{"compound": "Ni", "space_group": "Fm-3m", "system": "spins alternating (111) planes", "method": "DFT-LDA", "maximum atom-resolved spin moment [μ_B]": 0.156, "observed": "Ni (Fm-3m): ordered moment 0.6 μB (for Ni, reduced to saturation at 0 K)"}
{"compound": "NiPS3", "space_group": "C2/m", "system": "+1% uniaxial strain along [100]", "method": "DFT-LDA", "maximum atom-resolved spin moment [μ_B]": 0.895, "observed": "unstrained NiPS3 (C2/m): ordered moment 1.05 μB (for Ni, by neutron diffraction)"}
{"compound": "strontium manganite", "space_group": "P63/mmc", "system": "lattice parameters set to BaMnO3 values", "method": "PBEsol+U", "maximum atom-resolved spin moment [μ_B]": 3.074, "observed": "unstrained SrMnO3 (Pm-3m): ordered moment 2.6 μB (for Mn, 77 K, neutron diffraction)"}
{"compound": "MnS", "space_group": "R-3m", "method": "GGA-PBEsol", "maximum atom-resolved spin moment [μ_B]": 4.040, "observed": "MnS (α, Fm-3m): ordered moment 5 μB (for Mn, low temperature, neutron diffraction)"}